First-principles data

formula & space group & method & result & experimental value \\
\hline
Cs$_{3}$Ag$_{2}$SnAs$_{3}$ & P$\bar{6}$2m & HSEsol & mean atomic volume 32.6 Å3/atom & - \\
Sr4Co2Fe2O11 & Fmmm & r2SCAN+U & net magnetization 0.00 μ_B/atom & - \\
LiMgAs & F-43m & r2SCAN+rVV10 & calculated smallest direct gap 2.38 eV & - \\
LiLa$_{2}$RhO$_{6}$ & P2$_{1}$/c & r²SCAN & maximum local magnetic moment 0.90 μB; magnetic polarization J 0.19 T; modulus of the electron spin polarization P(E$_{F}$) 100 %; lowest energy among non-FM spin configurations, referenced to FM 11 meV per magnetic atom & - \\
Y2CBr2 & R-3m & r2SCAN+rVV10 & D$_{calc}$ 4.92 g/cm3; energy above the lowest-energy combination of other phases -32 meV/atom; crystal binding energy relative to isolated atoms 5.43 eV/atom & - \\
MgS$_{2}$O$_{7}$ & P2$_{1}$ & DD-r2SCANH & difference between the lowest direct and fundamental band gaps (E$_{dir}$ − E$_{g}$) in DD-r2SCANH 0.00 eV & - \\
AlH$_{8}$PO$_{8}$ & I$\bar{4}$c2 & r2SCAN+rVV10 & mean atomic volume 9.4 Å3/atom & - \\
Y$_{3}$V$_{2}$N$_{6}$ & I4/mmm & GGA-PBE & mean atomic volume 12.3 Å3/atom & - \\
Ta$_{3}$C$_{2}$N & R$\bar{3}$m & r²SCAN & E$_{f}$ -0.87 eV/atom & - \\
CoLiAsO4 & Pc & GGA-PBE & D$_{calc}$ 3.64 g/cm3; crystal binding energy relative to isolated atoms 4.48 eV/atom & - \\
olivine-type LiCoPO$_{4}$ & - & r2SCANh & mean atomic volume 10.0 Å3/atom & volume = 10.15 Å³/atom (298 K, diffraction) \\
Cs$_{2}$Ni(CN)$_{3}$ & I$\bar{4}$ & r²SCAN & mean atomic volume 29.4 Å3/atom & - \\
K$_{3}$TaS$_{4}$ & I$\bar{4}$3m & r2SCAN+rVV10 & net magnetization 0.00 μ_B/atom & - \\
Cs$_{3}$FeS$_{3}$ & R3m & r²SCAN & mean atomic volume 37.3 Å3/atom & - \\
LiTiF$_{4}$ & I4$_{1}$/a & r2SCAN+U & net magnetization 0.17 μ_B/atom & - \\
MoCoB & Pnma & r2SCAN+rVV10 & net magnetization 0.00 μ_B/atom & - \\